DFT results

As measured, unstrained BaTiO3 (Pm-3m) has a band gap of 3.41 eV (thermal gap from high-temperature equilibrium conductivity (above 600 C), conductivity minimum vs PO2). Within GGA-PBEsol, cubic barium titanate (-1.2% isotropic strain within the (111) plane) is found to have a calculated band gap of 1.72 eV. Within r²SCAN, Al1 In3 N6 Sc2 (Fmmm) (shear strain of +0.75% between the [010] and [001] directions) (remark: doubtful: the k-points may have missed a band edge, or a crossing of bands) is found to have a calculated band gap of 1.32 eV. Cd1 Se1 Te1 Zn1 (P3m1) (+1.5% isotropic strain within the (10-10) plane) was studied in PBEsol+D3(BJ), where its calculated band gap equals 0.39 eV. tungsten tetraboride (Immm) was studied in GGA-PBE, where its calculated band gap equals 0.00 eV. Ge1 Hf2 O8 Zr1 (Pm) was studied in r²SCAN, where its calculated band gap equals 3.48 eV. Within GW (G0W0 from PBEsol), O3-sodium cobalt oxide is found to have a calculated band gap of 1.72 eV. When HfO2 (phase not stated) is measured, the band gap is 5.5 eV (approximate). t-hafnium oxide was studied in revPBE, where its calculated band gap equals 4.76 eV. Bi1 O3 Ti1 (R3m) was studied in LDA, where its calculated band gap equals 0.00 eV. In experiments on Mo1 S2 Se2 W1 (alloy, P63/mmc), the optical gap is 1.74 eV (nanostructure, UV-Vis absorbance). Within HSE06@PBE, Mo1 S2 Se2 W1 (P-3m1) is found to have a calculated band gap of 0.88 eV. Measurements on GaSe (phase not stated) find a band gap of 1.95 eV (single crystal, 298 K, indirect). Within LDA, gallium selenide (Fm-3m) is found to have a calculated band gap of 0.00 eV. silver nitrite (Imm2) was studied in HSE06@PBE, where its calculated band gap equals 2.77 eV. Within LDA, Al4 Ge3 Si1 Y4 (Amm2) (+3% isotropic strain within the (001) plane) is found to have a calculated band gap of 0.00 eV. Measurements on Ag2GeO3 (phase not stated) find a band gap of 1.8 eV. silver metagermanate (Cmc2_1) was studied in PBE+D3(BJ), where its calculated band gap equals 0.00 eV. Hf1 O4 Sn1 (Cmmm) (shear strain of +3% between the [010] and [001] directions) was studied in GW (G0W0 from LDA), where its calculated band gap equals 4.24 eV. Within GGA-PBE, YBiAl2O6 (I-42m) is found to have a calculated band gap of 2.70 eV. In experiments on K3Sb (P63/mmc), the band gap is 1.1 eV (hexagonal, Na3As type, n-type). Within GGA-PBEsol, hexagonal potassium antimonide is found to have a calculated band gap of 0.42 eV. A sheet of In4AlGaS6 was studied in HSE06@PBE, where its calculated band gap equals 2.98 eV. Within LDA, Ge5Si9 (R3m) is found to have a calculated band gap of 0.39 eV. Within GGA-PBE, Ba3 Nb4 Pb3 S16 (C2/m) is found to have a calculated band gap of 1.52 eV. Measurements on GeO2 (P42/mnm) find a band gap of 4.68 eV (rutile). rutile GeO2 (P42/mnm) was studied in GGA-PBE, where its calculated band gap equals 1.14 eV. Within GGA-PBE, stannous fluoride (P4_12_12) is found to have a calculated band gap of 3.31 eV. Within GGA-PBE, Al1 Bi1 O3 (Cm) is found to have a calculated band gap of 1.89 eV. Sc2GaAlO6 (Cm) (-3% uniaxial strain along [010], other dimensions held) was studied in HSE06 (remark: doubtful: the k-points may have missed a band edge, or a crossing of bands), where its calculated band gap equals 4.69 eV. SnPtS2Se2 (C2/m) was studied in rVV10, where its calculated band gap equals 0.19 eV. A sheet of As2SeS2 (-1% biaxial strain in its plane) was studied in HSE06, where its calculated band gap equals 2.89 eV. Within GW (G0W0 from PBEsol), Pb2SnTiO6 (Pmm2) (+2.25% shear strain between [100] and [010]) is found to have a calculated band gap of 3.26 eV. Measurements on In5P3As2 (alloy, F-43m) find a band gap of 0.93 eV (film, 4 K, photoluminescence). In5P3As2 (R3m) was studied in LDA, where its calculated band gap equals 0.00 eV. Within r²SCAN, C3 Hf1 V4 (P6_3/mmc) (at 5 GPa) is found to have a calculated band gap of 0.00 eV. Experiment gives unstrained WO3 (P21/c) a band gap of 2.7 eV. Within GW (G0W0 from PBEsol), cubic tungsten trioxide (-1.5% isotropic strain within the (001) plane) is found to have a calculated band gap of 1.09 eV. Within GGA-PBE, Mg1 O6 Zn5 (Cm) is found to have a calculated band gap of 1.07 eV. Hf1 O8 Sn3 (P-4m2) was studied in r²SCAN, where its calculated band gap equals 2.08 eV. Br1 I3 S4 Sb4 (Pm) (-0.5% uniaxial deformation along [001]) was studied in HSE06@PBE, where its calculated band gap equals 2.14 eV.